Calculated properties

According to RPBE, wurtzite zinc monoxide has a lattice constant a of 3.318 angstrom and a unit cell dimension c of 5.353 angstrom. Measurements on it find a = 3.24, c = 5.19 Å.

At the PBE0 level, orthorhombic CsErZnTe3 (Cmcm) (on the r2SCAN+rVV10 structure) (remark: 4f levels left out) shows a theoretical energy band gap of 2.73 eV. In the lab, it shows a band gap of 2.12 eV (orthorhombic, approximate).

At the PBE level, alabandite (manganous sulfide) shows a theoretical energy band gap of 0.71 eV.

At the BLYP level, tetragonal iron monoselenide (remark: it relaxed far from the starting structure) shows a cell volume per atom of 45.6 Å³ per atom. Experimentally, FeSe (P4/nmm) has a volume of 19.65 Å³/atom (293 K, diffraction).